Computed values

1. wurtzite AlN: r²SCAN mean atomic volume 10.4 Å³/atom [expt.: volume 10.43 Å³/atom (diffraction)]
2. LiNiP2O7 (space group C2), -1.6% biaxial strain in the (100) plane: GGA-PBEsol mean atomic volume 9.8 Å³/atom
3. orthorhombic Ir$_2$NiCuAl$_4$ (space group Cmmm), +2.4% axial strain in the [010] direction: GGA-PBE mean atomic volume 13.3 Å³/atom
4. rhombohedral Hf$_4$S$_7$Te (space group R3m): MACE-MPA-0 (machine-learned potential) mean atomic volume 24.4 Å³/atom
5. cubic LiPdGa$_2$ (space group Fm-3m): PET-MAD-S 1.6 (machine-learned potential) mean atomic volume 14.3 Å³/atom [expt.: volume 13.87 Å³/atom (diffraction)]
6. trigonal Cd$_5$HgSe$_6$ (space group P3m1): GGA-PBE mean atomic volume 30.4 Å³/atom
7. ZrMo5N6 (space group C2/m), +2% biaxial strain in the (010) plane: PET-OMAD-S (machine-learned potential) mean atomic volume 10.4 Å³/atom
8. rhombohedral NbHfC$_2$ (space group R-3m): GGA-PBE mean atomic volume 11.9 Å³/atom
9. Cr3Ge (space group Pm-3m), -1.5% biaxial strain in the (111) plane: MACE-MPA-0 (machine-learned potential) mean atomic volume 12.1 Å³/atom
10. TiAl3-type VPt$_3$: GGA-PBEsol mean atomic volume 14.4 Å³/atom [expt.: volume 14.36 Å³/atom (diffraction)]
11. tetragonal BiSbO$_4$ (space group P-4m2): PET-OMat-S (machine-learned potential) mean atomic volume 13.1 Å³/atom [expt.: BiSbO4 (C2/c): volume 12.86 Å³/atom (293 K, diffraction)]
12. Ga4PBi2Sb (space group I-42m): PBE+D3 mean atomic volume 28.3 Å³/atom
13. orthorhombic SnSi$_2$O$_6$ (space group C222): GGA-PBE mean atomic volume 16.6 Å³/atom
14. tetragonal Fe$_2$Co$_3$Ag$_3$ (space group P4mm), +0.75% axial strain in the [001] direction: GGA-PBEsol mean atomic volume 13.2 Å³/atom
15. tetragonal GaAl$_3$P$_2$Sb$_2$ (space group P-4m2), under biaxial strain of +2% in the (001) plane: GGA-PBE mean atomic volume 25.6 Å³/atom
16. rhombohedral AuAg$_3$In (space group R3m): PET-OMAD-S (machine-learned potential) mean atomic volume 17.8 Å³/atom